Q: What does HSE06 give for Ba₂LaNbO₆ [C2/m]?
A: The shortest distance from La to its first shell of neighbours is 2.381 Å and the longest distance from La to its first shell of neighbours is 2.391 Å.

Task: estimate the r2SCAN result for V₂ReCuAs₂ [Imma].
Answer: density of states within about 0.4 eV of the Fermi level 0.486 states/eV per atom and highest zone-centre vibration of the computed cell 327.0 cm⁻¹

Task: estimate the SevenNet-0 (machine-learned potential) result for Ba2MgO2I2 [I4/mmm].
Answer: formation energy -2.28 eV per atom

Task: estimate the r2SCAN result for HfNbAg [P4/nmm].
Answer: formation energy -0.08 eV per atom

Q: What does HSE12 give for Pt₂Ge [I4/mmm]?
A: The density of states within about 0.2 eV of the Fermi level is 0.202 states/eV per atom and the mean Fermi velocity is 13.31 10⁵ m/s.

Task: estimate the r2SCAN+D3(BJ) result for CdI2-type SiS₂ [P3̄m1] (-1% strain applied along the [112̄0] axis).
Answer: theoretical smallest direct gap 2.347 eV

Q: What does HSE06 give for FeCo2Pb [Fm-3m]?
A: The density of states within about 0.2 eV of the Fermi level is 0.385 states/eV per atom, the spin polarisation near the Fermi level is -42.70 %, the shear modulus (Hill average) is 55.96 GPa, the Young's modulus (Hill average) is 139.7 GPa, the elastic constant C11 is 150.6 GPa and the elastic constant C12 is 63.21 GPa.

Task: estimate the r2SCAN+D3(BJ) result for InSe [C2/m].
Answer: lowest optical phonon at the zone centre (negative if imaginary) 38.42 cm⁻¹

Task: estimate the r2SCAN result for LaAlSeS [Pm].
Answer: mean electronic relative permittivity 11.10 and long-wavelength refractive index (mean over directions) 3.331

Q: What does r2SCAN+rVV10 give for Pb₃HfTi₂O₉ [P4mm] (remark: doubtful: it relaxed to a cell whose proportions differ from the given one's by over 8%)?
A: The theoretical band gap is 1.97 eV.

Q: What does PET-OMAD-S (machine-learned potential) give for Sc₃CuIn₂Al₃ [P6̄2m]?
A: The shear modulus (Hill average) is 46.87 GPa, the Young's modulus (Hill average) is 118.0 GPa, the elastic constant C11 is 127.9 GPa, the elastic constant C12 is 58.38 GPa, the elastic constant C13 is 56.48 GPa and the elastic constant C33 is 135.7 GPa.

Q: What does r2SCAN+rVV10 give for AlB2-type MnB2 [P6/mmm]?
A: The volume is 7.8 Å³ per atom.
In the lab, it shows a volume of 7.93 Å³/atom (diffraction).

Task: estimate the PBEsol result for Zr₃N₄ [C2/m].
Answer: shear modulus (Hill average) 115.5 GPa, Young's modulus (Hill average) 289.7 GPa, Poisson's ratio (Hill average) 0.254, longitudinal speed of sound in a polycrystal 7.726 km/s and transverse speed of sound in a polycrystal 4.440 km/s
Experimentally, Zr3N4 (Pnma) has a Young's modulus of 171.5 GPa (film, mean of five paired hardness and modulus readings).

Task: estimate the HISS result for ZrRhAl₅ [P4/mmm].
Answer: density of states within about 0.2 eV of the Fermi level 0.235 states/eV per atom

Q: What does HSE06+D3 give for ScAgTe₂ [P4̄m2]?
A: The density is 5.348 g/cm³, the mean distance to the nearest neighbour is 2.818 Å, the lattice constant a is 4.575 Å, the lattice constant c is 6.052 Å and the shortest distance from Ag to another atom is 2.818 Å.

Task: estimate the PBEsol result for SrCu2P [I-4m2].
Answer: bulk modulus 75 GPa

Task: estimate the PBEsol result for Ti2Bi [I4/mmm] (+1% biaxial strain in the (100) plane).
Answer: lowest optical phonon at the zone centre (negative if imaginary) 64.90 cm⁻¹

Task: estimate the MACE-MPA-0+D3(BJ) (machine-learned potential) result for SbAlSe₃ [R3m].
Answer: volume 23.4 Å³ per atom

Task: estimate the r2SCAN result for In₂Ga₃P₃Bi₂ [R3m].
Answer: density 5.864 g/cm³, mean distance to the nearest neighbour 2.513 Å, lattice constant a 4.205 Å, lattice constant c 52.69 Å and mean distance from the P site to its 4 nearest neighbours 2.506 Å

Task: estimate the PET-MAD-S 1.6 (machine-learned potential) result for B₇P₂N₃Sb₂ [R3m].
Answer: lowest optical phonon at the zone centre (negative if imaginary) 55.94 cm⁻¹

Task: estimate the PBEsol result for SrPb2Bi [P4/mmm] (-1.6% biaxial strain in the (110) plane).
Answer: strain normal to the (110) plane 1.477 %

Task: estimate the LDA result for YbNi₄Zn [F4̄3m] (fixed YbNi₄Au cell) (remark: doubtful).
Answer: density of states within about 0.2 eV of the Fermi level 1.132 states/eV per atom

Q: What does PET-OMat-S (machine-learned potential) give for Ta3Mo2Co [P4/mmm]?
A: The shear modulus (Hill average) is 65.42 GPa, the Young's modulus (Hill average) is 178.1 GPa, the elastic constant C11 is 332.1 GPa, the elastic constant C12 is 164.9 GPa, the elastic constant C13 is 143.1 GPa and the elastic constant C33 is 363.8 GPa.

Q: What does MACE-MPA-0 (machine-learned potential) give for Ni2Al [Cmc21] (remark: without LO-TO splitting)?
A: The highest zone-center phonon frequency is 344 cm⁻¹.